DFT results

Calculations on WO$_3$ (space group No. 19) with DFT-r2SCAN yield a volume per atom of 16.9 A^3/atom. In experiments on WO3 (P21/c), the volume is 13.24 Å³/atom (diffraction). Calculations on Pb4SBr6 (space group Imm2) with r²SCAN+rVV10 yield a theoretical bandgap of 2.54 eV. Calculations on ferroelectric LiNbO$_3$ (space group No. 161) with DFT-r2SCAN yield a total magnetic moment per atom of 0.00 μB/atom. With r²SCAN+rVV10, we obtain for CsAsO$_2$ (space group No. 9) a V$_{zz}$(As) of -33.03 10²¹ V/m², an EFG asymmetry parameter η at As of 0.39, a ν$_{NQR}$(⁷⁵As) of 127.4 MHz and a ⁷⁵As quadrupole coupling constant of 248.4 MHz. With DFT-HSE06, we obtain for BN (space group No. 187) a theoretical bandgap of 5.64 eV. When BN (P-6m2) is measured, the optical gap is 6.04 eV (deep-UV cryogenic micro-photoluminescence of the exciton). With DFT-r2SCAN, we obtain for LaGe$_2$O$_5$F (space group No. 8) a theoretical bandgap of 4.88 eV. Calculations on LuCoNi$_3$P$_2$ (space group No. 31) (wavelength: 633, thickness: 10) with PBEsol, from the optical spectrum yield a free-carrier plasma energy of 2.64 eV. Calculations on CsGeI3 (space group Amm2) with HSE06 with spin-orbit coupling yield an overall single-axis fraction of the CBM spin texture (HSE06) of 97 %, a difference between the minimum direct gap and the fundamental gap (HSE06+SOC) of 0.01 eV and a HSE06 VBM valley splitting of 0.000 meV. Calculations on marcasite-type OsP$_2$ (space group No. 58) (temperature: 300, mass of: P, mass: 4.0) with Boltzmann equation in r²SCAN, with P's mass set to 4 yield a coherence fraction κ$_C$/(κ$_P$ + κ$_C$) at 300 K from r2SCAN BTE calculations with one element's mass modified of 0.0 %, a relative weight of four-phonon processes in the scattering of heat-conducting phonons at 300 K after changing the mass of one atomic species (r2SCAN Boltzmann transport) of 2 % and a phonon MFP at 50% κ$_L$ accumulation at 300 K from the r2SCAN BTE with the atomic mass of one element modified of 486.5 nm. With DFT-r2SCAN, we obtain for LiF (space group No. 160) a total magnetic moment per atom of 0.00 μB/atom. With r²SCAN+rVV10, we obtain for MAX-phase Hf$_2$SnN a formation enthalpy of -1.16 eV per atom. With DFT-r2SCAN, we obtain for MnBe$_2$ (space group No. 227) a volume per atom of 9.3 A^3/atom. With DFT-HSE06, we obtain for Mg$_2$ZnAs$_2$ (space group No. 156) a formation enthalpy of -0.58 eV per atom. With r²SCAN+rVV10, we obtain for ordered In$_{0.25}$Ga$_{0.75}$As$_{0.25}$P$_{0.75}$ (space group No. 38) a formation enthalpy of -0.41 eV per atom. With DFT-r2SCAN, we obtain for BiBO$_3$ (space group No. 167) a mass per unit volume of 6.82 g/cm3, a formation energy ΔE$_{cp}$ relative to the most competing phases of 17 meV per atom and a cohesive energy of the solid of 5.37 eV per atom. With r²SCAN+rVV10, we obtain for NaCaSb (space group No. 189) a static ε$_r$ of 16.9. Calculations on Na5Br4Cl (space group R-3m) with DFT-r2SCAN yield an ε$_∞$ (r2SCAN) of 2.66. Calculations on Zn$_2$SnO$_4$ (space group No. 55) with DFT-r2SCAN yield a m$_h$* along the heaviest direction of 4.50 mₑ and a VB1–VB2 splitting at the VBM of 0.15 eV. With vdW-DF3-opt2, we obtain for NbAs (space group No. 109) a volume per atom of 17.5 A^3/atom. As measured, it has a volume of 17.39 Å³/atom (diffraction). With r²SCAN+rVV10, we obtain for Hf$_3$N$_4$ (space group No. 166) a static ε$_r$ of 55.2. In experiments on Hf3N4 (amorphous), the static permittivity is 30 (film, grown by atomic layer deposition). Calculations on ThIn (space group No. 63) with DFT-r2SCAN (remark: the magnetic order is undecided) yield a total magnetic moment per atom of 0.17 μB/atom. With DFT-r2SCAN, we obtain for YFeSi$_2$ (space group No. 63) a largest local moment of 2.60 μ_B, a saturation magnetic polarisation J$_s$ of 0.00 T, a magnitude of the spin polarization at the Fermi level of 0.0 % and an energy by which FM order is favored over the best competing order of -7 meV per magnetic atom. Calculations on Ca3YbN (calcium ytterbium nitride) (space group R3m, #160) with DFT-r2SCAN yield a mass per unit volume of 3.45 g/cm3, a cohesive energy of the solid of 3.10 eV per atom and a DOS(E$_F$) of 0.608 per eV per atom. With DFT-r2SCAN, we obtain for BaTeO3 (space group P-1) a CBM effective mass of 1.51 mₑ. With DFT-r2SCAN, we obtain for RhPdSi (space group No. 189) a planar-surface α$_s$ of 42 %, a localized surface plasmon resonance quality factor −ε$_1$/ε$_2$ at 633 nm of 0.13, a R(633 nm) of 53 %, a visible light transmittance of a film 10 nm thick of 29 %, a difference in %R between polarizations (λ = 633 nm) of 4 points and an imaginary part of the interband dielectric function averaged over 800–2500 nm of 34.6. Calculations on CsInSBr2 (space group Cm, #8) with r²SCAN+rVV10 yield a mass per unit volume of 4.31 g/cm3, a formation energy ΔE$_{cp}$ relative to the most competing phases of 44 meV per atom and a cohesive energy of the solid of 3.24 eV per atom. With DFT-HSE06, we obtain for double perovskite Cs2NaSbCl6 (space group Fm-3m, No. 225) a theoretical minimum direct energy gap of 4.06 eV, a mass per unit volume of 3.21 g/cm3 and a formation energy ΔE$_{cp}$ relative to the most competing phases of 4 meV per atom. With r²SCAN+rVV10 with independent particles and HSE06's gap, at long wavelengths, we obtain for Mg$_2$MoTe$_2$Cl$_4$ (space group No. 156) a long-wavelength birefringence in the independent-particle approximation of 0.580 and a n(0) (IPA) of 2.67. Calculations on Sc2Hf3Ti7N12 (space group P-3m1) with r²SCAN, for the best-conducting or the mean polarisation yield an energy of the lowest-lying plasmon mode for the most conducting or the mean polarization of 2.69 eV. With DFT-r2SCAN, we obtain for Sc$_3$AuBe$_3$Si$_2$ (space group No. 189) a minimum over directions of the r2SCAN phonon-limited resistivity ρ at 300 K of 10.65 micro-ohm cm, a r2SCAN electrical resistivity anisotropy ratio (max/min) of 2.31, a phonon contribution to the resistivity at 77 K (Ziman formula, r2SCAN meta-GGA) of 1.46 micro-ohm cm, a temperature coefficient of resistivity (TCR) due to electron-phonon scattering at 300 K of 0.43 % per K, a τ$_{Drude}$ (300 K, r2SCAN) of 36.4 fs and an intraband plasma energy at the r2SCAN level of 2.80 eV. With DFT-r2SCAN, we obtain for Cr4NbN5 (space group P-6m2) a total magnetic moment per atom of 0.00 μB/atom. With r²SCAN+rVV10, we obtain for SrZn$_2$As$_2$ (space group No. 164) an electron density-of-states effective mass of 0.55 mₑ, a smallest principal value of the conduction-band effective mass tensor of 0.11 mₑ, a maximum directional electron effective mass of 16.6 mₑ, a splitting between the lowest and next conduction bands at the conduction band minimum of 0.59 eV, a hole DOS mass of 0.64 mₑ and a m$_h$* along the lightest direction of 0.27 mₑ.